formula, space group, experiment, method, calculated E_gap [eV]
NiTeO4, #18, -, r2SCAN+U, 0.75
Au2GaSi2, P-3m1, -, r2SCAN meta-GGA, 0.00
AgRuO(PO4), #15, -, HSE06+D3, 1.82
RuNbO5, #14, -, r2SCAN+rVV10, 0.00
Sc3Si4Bi3, Pmmm, -, r2SCAN+rVV10, 0.00
Hf3Ni4Bi4, I-42m, -, HSE06 hybrid DFT, 0.56
orthorhombic SiS2, -, -, HSE06 hybrid DFT, 4.02
In2CrO3, #2, -, r2SCAN+U, 0.00
Mg4(BH4)(BO3)2F, #5, -, HSE06 hybrid DFT, 6.60
Cs2AgO(NO3), #29, -, r2SCAN meta-GGA, 1.18
KFeO2, #33, -, HSE06 hybrid DFT, 4.71
AgZn2InS4, I-42m, Ag0.5In0.5ZnS2 (alloy): optical gap 1.95 eV (solid solution of ZnS and AgInS2), HSE06 hybrid DFT, 2.18
BaMnFe4O8, #162, -, HSE06 hybrid DFT, 3.39
Mg12Bi7Sb, R-3, -, HSE06 hybrid DFT, 0.79
CsSc(AsO4)F, #33, -, HSEsol, 6.41
LuCr2Ga4, #139, -, DFT (PBEsol), 0.00
SrCuAsF7, #2, -, r2SCAN meta-GGA, 1.70
K2Cd4MnO4(ClO4)(OH)8, #4, -, HSE06 hybrid DFT, 1.83
SrTe, #129, SrTe (Fm-3m): smallest direct gap 3.6 eV (optical spectroscopy), HSE06 hybrid DFT, 1.73
K2NiF4-type Ba2ZrO4, -, -, GW (G0W0 from HSE06), 5.60
Cu2InAlSe2S2, #1, -, HSE06 hybrid DFT, 1.73
Cd6TeSe5, #25, -, r2SCAN+rVV10, 0.77
RbH2SeI, #51, -, HSE06 hybrid DFT, 4.56
YAu4P2F, #64, -, r2SCAN+rVV10, 0.72
MgTe, #166, MgTe (phase not stated): band gap 3.5 eV (approximate value), an optimally tuned hybrid with spin-orbit coupling, 3.24
CuInSn2SiN4, #14, -, r2SCAN+rVV10, 0.00
AcInSeS, #119, -, G0W0 with spin-orbit coupling, 1.00
Cs4Ag2VPS8, #5, -, HSE06 hybrid DFT, 2.51
K2NaScO3, Cmme, -, HSE06 hybrid DFT, 4.25
Be6AsP3, #164, -, HSE06 hybrid DFT, 1.49
Bi2Ge2S5, #62, -, r2SCAN+rVV10, 1.14
SbI5Cl4, #1, -, G0W0 with spin-orbit coupling, 2.25